* La2YAlO6 (Pm): DFT (PBE) atomic volume 17 Å3/atom
* hexagonal S5SeTi6 (P-6m2): r²SCAN+rVV10 density of electronic states g(E) within roughly 0.4 eV on either side of the Fermi level 0.538 states/eV per atom
* Cd2ZnSSe2 (Cm), +1% biaxial strain in the (100) plane: Stillinger-Weber (force field) energy difference ΔE with respect to the unstrained lattice 1.770 meV/atom, mean in-plane stress σ_∥ (positive = tensile) 1.136 GPa
* monoclinic LuO8ScTa2 (Cm), [100] axis strained uniaxially by -2%: DFT (PBE) energy difference ΔE with respect to the unstrained lattice 3.378 meV/atom, stress along the uniaxial loading direction (positive for tension) -3.546 GPa
* trigonal As2Ga3P (P3m1), lattice fixed to that of In3PAs2: DFT (PBE) B_0 17 GPa
* trigonal ordered Hg0.5Mg0.5S (P3m1), [0001] axis strained uniaxially by -1%: DFT (PBE) energy difference ΔE with respect to the unstrained lattice 0.517 meV/atom, stress along the uniaxial loading direction (positive for tension) -0.636 GPa
* rhombohedral KLiNa4Sb2 (R-3m): HSE03 calculated energy band gap 0.7 eV
* orthorhombic ordered Si0.125Ge0.875 (Amm2), [010] axis strained uniaxially by +1%: DFT (PBE) (remark: without LO-TO splitting) highest phonon wavenumber at q = 0 (without LO–TO splitting) 358 cm-1
* ScTaNb2Mn2 (Imm2), -3% biaxial strain in the (001) plane: DFT (PBEsol) density of electronic states g(E) within roughly 0.2 eV on either side of the Fermi level 0.684 states/eV per atom, energy difference ΔE with respect to the unstrained lattice 19.05 meV/atom, mean in-plane stress σ_∥ (positive = tensile) -6.475 GPa
* In4Se3S (P-3m1), P-3m1 order with 17% unlike pairs: r2SCAN meta-GGA (remark: doubtful: it includes the strain energy of another functional's geometry) ΔE vs. P3m1 order 0.025 meV/atom
* tetragonal BaO6PbSn2 (P4/mmm), external pressure of 5 GPa: TPSS m_e* 0.26 m0
* MoNbSe4, two-dimensional structure: r2SCAN meta-GGA (remark: doubtful: it includes the strain energy of another functional's geometry) formation energy from the elements -0.8 eV/atom
* tetragonal Ba2Ca2HgO8Zn3 (P4/mmm): PET-OMAD-S (machine-learned potential) atomic volume 15 Å3/atom
* A-type O3Sc2: DFT (PBEsol) formation energy from the elements -3.6 eV/atom; vs measured: O3Sc2 (Ia-3): formation enthalpy -1908 kJ/mol (298 K, Kubaschewski thermochemical tables)
* tetragonal I6Li2Pd (I4/mmm): r2SCAN meta-GGA density of electronic states g(E) within roughly 0.2 eV on either side of the Fermi level 0.046 states/eV per atom
* tetragonal Ca2P2Zn (I4/mmm): PBEsol+D3(BJ) (remark: without LO-TO splitting) highest phonon wavenumber at q = 0 (without LO–TO splitting) 439 cm-1